At the DFT-PBEsol level, tetragonal CaPd2Sn2 (#115) shows a volume of 25.4 Å³ per atom.
At the DFT-r2SCAN level, orthorhombic VO(PO4) (#62) shows a volume of 13.8 Å³ per atom. In the lab, it shows a volume of 11.87 Å³/atom (diffraction).
According to DFT-r2SCAN, tetragonal LaYSc (#107) has a volume of 32.1 Å³ per atom.
According to DFT-r2SCAN, hexagonal LaRu3B2 (#191) has a volume of 13.6 Å³ per atom. Measurements on it find a volume of 13.63 Å³/atom (diffraction).
According to DFT-r2SCAN, WC-type NbN (#187) has a volume of 10.9 Å³ per atom. Measurements on it find a volume of 10.44 Å³/atom (diffraction).
At the r2SCAN+rVV10 level, hexagonal GaTeCl (#186) shows a volume of 30.5 Å³ per atom. Measurements on GaTeCl (Pnnm) find a volume of 28.80 Å³/atom (diffraction).
According to DFT-PBEsol, tetragonal ZrNbGa (#139) has a volume of 18.4 Å³ per atom.
At the r2SCAN+rVV10 level, Cu3PS4 (Pmn21) shows a volume of 16.9 Å³ per atom. Experiment gives it a volume of 17.52 Å³/atom (diffraction).
According to r2SCAN+rVV10, monoclinic CaP2Br2 (#4) has a volume of 27.6 Å³ per atom.
At the r2SCAN+rVV10 level, orthorhombic CsICl2 (#62) shows a volume of 35.5 Å³ per atom. Experiment gives CsICl2 (R-3m) a volume of 35.27 Å³/atom (diffraction).
At the r2SCAN+rVV10 level, monoclinic AgSbBr4 (#13) shows a volume of 30.7 Å³ per atom.
According to DFT-PBE, tetragonal CeNi2 (#139) has a volume of 17.0 Å³ per atom. Measurements on CeNi2 (Fd-3m) find a volume of 15.87 Å³/atom (diffraction).
According to DFT-HSE06, orthorhombic ordered Ga0.5Al0.5N (#26) has a volume of 10.9 Å³ per atom.
According to DFT-r2SCAN, tetragonal Mg9Sc2O9N2 (#139) has a volume of 9.8 Å³ per atom.
According to r2SCAN+rVV10, TlTaO2I2 (Amm2) has a volume of 25.3 Å³ per atom.
According to DFT-r2SCAN, monoclinic ordered Zr0.5Ti0.5S2 (#10) has a volume of 22.1 Å³ per atom.
According to DFT-r2SCAN, Li2PdPt (P63/mmc) has a volume of 13.6 Å³ per atom.
According to DFT-r2SCAN, LaNbO4 (I41/a) has a volume of 14.2 Å³ per atom. Measurements on LaNbO4 (C2/c) find a volume of 13.85 Å³/atom (diffraction).
At the DFT-PBE level, hexagonal MoBeB4 (#191) shows a volume of 8.1 Å³ per atom.
According to DFT-r2SCAN, rhombohedral CaLa3P2Se2 (#166) has a volume of 27.7 Å³ per atom.
According to DFT-r2SCAN, rhombohedral TlMg2TaO6 (#146) has a volume of 11.6 Å³ per atom.
At the DFT-r2SCAN level, orthorhombic PbHfSe3 (#63) shows a volume of 26.2 Å³ per atom.
According to DFT-HSE06, cubic HgAl2Se4 (#227) has a volume of 22.9 Å³ per atom. In experiments on HgAl2Se4 (I-4), the volume is 24.99 Å³/atom (diffraction).
At the rev-vdW-DF2 level, orthorhombic Hf5SbTe4 (#38) shows a volume of 23.4 Å³ per atom.